Simulation summary

Formula & Symmetry & Case & Method & Remark & Result & experiment \\
\hline
NiVO$_4$ & C2/c, No. 15 & temperature: 300 & Boltzmann equation in r2SCAN & - & r2SCAN average phonon linewidth-to-frequency ratio at room temperature 1.4 %; fraction of the phonon thermal conductivity carried by interband tunneling at room temperature (r2SCAN BTE) 2.96 % & - \\
Fe$_7$Ni & Im$\bar{3}$m, No. 229 & - & DFT-r2SCAN & - & formation energy from the elements -0.05 eV/atom & - \\
WMo$_3$(331) surface & Fm$\bar{3}$m, No. 225 & - & DFT-r2SCAN & - & work function 4.24 eV & - \\
GaNbI$_8$ & C2/m, No. 12 & - & r2SCAN+U & - & rigidity modulus 3 GPa; Young's modulus 7 GPa & - \\
Ti$_3$C$_2$N & P$\bar{3}$m1, No. 164 & - & DFT-r2SCAN & - & mean atomic volume 9.9 Å3/atom & - \\
SrMg$_2$Ga$_2$N$_4$ & Cm, No. 8 & - & r2SCANh & - & calculated E$_g$ (direct) 3.03 eV; calculated fundamental gap including spin–orbit effects 3.03 eV; density 4.80 g cm⁻³; decomposition energy ΔE$_d$ (compound minus competing phases) -28 meV/atom & SrMg2Ga2N4 (tetragonal, I4/m): density = 4.77 g/cm³ (173 K, calculated from X-ray cell) \\
Sc3MgRh4 & R-3m & - & DFT-r2SCAN & - & line resistivity at 8 nm linewidth and 300 K (square cross-section, r2SCAN with any spin-orbit coupling correction) 24.2 micro-ohm cm; Drude relaxation time at room temperature (r2SCAN, with any spin-orbit correction) 37.1 fs; electrical resistivity due to phonon scattering at 77 K in the Ziman approximation, using r2SCAN with any correction for spin-orbit interaction 0.73 micro-ohm cm; plasma frequency ω$_p$ (r²SCAN, with any spin-orbit correction) 5.03 eV; phonon-limited TCR at room temperature (r2SCAN, including any SOC correction) 0.372 % per K; resistivity along the most resistive direction divided by that along the least resistive (r²SCAN, any spin-orbit correction included) 1.02 & - \\
BaY$_2$Te$_4$ & Pnma, No. 62 & - & r2SCAN+rVV10 & - & density 5.54 g cm⁻³; decomposition energy ΔE$_d$ (compound minus competing phases) -42 meV/atom; cohesive energy 4.84 eV/atom & - \\
HfTiB$_4$ & P6/mmm, No. 191 & - & r2SCAN, for the best-conducting or the mean polarisation & above a zero of ε1 at 0.72 eV that is too damped to count & lowest plasmon excitation energy (polarization-averaged or polarized along the best-conducting direction) 22.78 eV & - \\
NiRhB & Pnma & - & Meep, on r2SCAN & - & polarization extinction ratio (PER) of the wire grid at 365 nm 29.7 dB; wire-grid polarizer transmittance at 365 nm 65 % & - \\
Ca2Pd3Sb4 & I4/mmm & - & DFT-r2SCAN & - & mean atomic volume 23.5 Å3/atom & - \\
Cu$_2$HgSiTe$_2$Se$_2$(100) surface & Fmm2, No. 42 & - & r2SCAN+rVV10 & - & γ$_{surf}$ 0.58 J m⁻² & - \\
KScH$_2$As$_2$O$_8$ & C2/c, No. 15 & - & r2SCAN+rVV10 & - & total magnetic moment per atom 0.00 μ_B/atom & - \\
Ca2CoTaO6 & No. 11 & - & DFT-r2SCAN & - & formation energy from the elements -2.79 eV/atom & - \\
La$_3$Pt$_2$ & R$\bar{3}$, No. 148 & - & DFT-r2SCAN & - & rigidity modulus 12 GPa; Young's modulus 35 GPa & - \\
Zr$_2$Pd & Cmcm, No. 63 & - & Meep, on r2SCAN & - & contrast for dense lines and spaces on the mask 92.5 %; mask's best-focus shift between two pitches 12.1 nm & - \\
ilmenite CdTiO3 & R-3 & - & DFT-HSE06 & - & calculated E$_g$ (direct) 4.75 eV; density 5.87 g cm⁻³; decomposition energy ΔE$_d$ (compound minus competing phases) -20 meV/atom & density = 5.8 g/cm³ (ilmenite); CdTiO3 (R-3): band gap = 4.03 eV (film, 174.85 nm, UV-Vis transmission) \\
half-Heusler ThRhSb & - & - & DFT-HSE06 & - & calculated E$_g$ (direct) 1.66 eV; calculated fundamental gap including spin–orbit effects 1.15 eV; density 10.22 g cm⁻³; decomposition energy ΔE$_d$ (compound minus competing phases) -161 meV/atom & - \\
tetragonal GeO$_2$ & - & - & G0W0 from r2SCAN (with r2SCAN's spin-orbit coupling added) & - & calculated smallest direct gap from G0W0 with spin-orbit coupling 4.50 eV; calculated G0W0+SOC direct–fundamental gap difference 0.00 eV & - \\
Rb$_6$MgCl$_8$ & Fm$\bar{3}$m, No. 225 & - & DFT-r2SCAN & - & mean atomic volume 36.2 Å3/atom & - \\
Mg2SnGeP4 & I-4 & temperature: 300 & DFT-HSE06 & - & c-axis lattice thermal conductivity at room temperature from the Boltzmann transport equation with HSE06 20.08 W/(m·K) & - \\
Hg2W3O8 & P63mc & - & r2SCAN+U & - & rigidity modulus 39 GPa; Young's modulus 109 GPa & - \\
Er$_4$Rh$_7$Ge$_6$ & Im$\bar{3}$m, No. 229 & - & DFT-r2SCAN & - & formation energy from the elements -1.03 eV/atom & - \\
BaCuO$_2$(O$_2$) & P$\bar{1}$, No. 2 & (001) facet & r2SCAN+U & - & valence band maximum below the vacuum level 4.72 eV & - \\